Simulation summary

In6HgTe4 [P-1]; r2SCAN+SOC (remark: doubtful: it includes the strain energy of another functional's geometry); formation enthalpy -0.2 eV atom⁻¹
SnSi5C2Ge4 [P1], neutral V_Si defect (site 3 of 5), 24 atoms/cell; r2SCAN; D(E) averaged from about 0.4 eV below to about 0.4 eV above EF 0.152 states/eV per atom
lutetium tantalate [C2/m], (001) facet, 13.4-Å-thick slab; r2SCAN+rVV10; calculated band gap 3.9 eV
ZnPSeS2, two-dimensional crystal; r2SCAN; calculated largest spacing between adjacent energy levels near the Fermi level 2.375 eV; calculated ε(lowest unoccupied) − ε(highest occupied) 2.375 eV
ordered PbSe0.5Te0.5 [P4/nmm], (110) facet, 9.4-Å-thick slab; HSE06; calculated Eg^dir 1.140 eV; vs observed: bulk PbSe0.5Te0.5 (alloy, Fm-3m): band gap 0.3 eV (300 K, optical gap)
Ba3VO5 [I4/mcm], neutral Vac_Ba defect (10-fold site), 36-atom cell, chemical potentials of the pure elements; r2SCAN; defect formation energy 2.6 eV
ordered Sn0.5Ge0.5 [P6_3/mmc], (0001) facet, film thickness: 14.1 Å, termination: H; r2SCAN; slab thickness between the outermost non-H nuclei 11.22 Å; d_min (non-H atoms only) 2.450 Å
Ga4BAs4Sb [R3m], (11-20) facet, 7.9-Å-thick slab; rev-vdW-DF2; VBM depth below vacuum 4.9 eV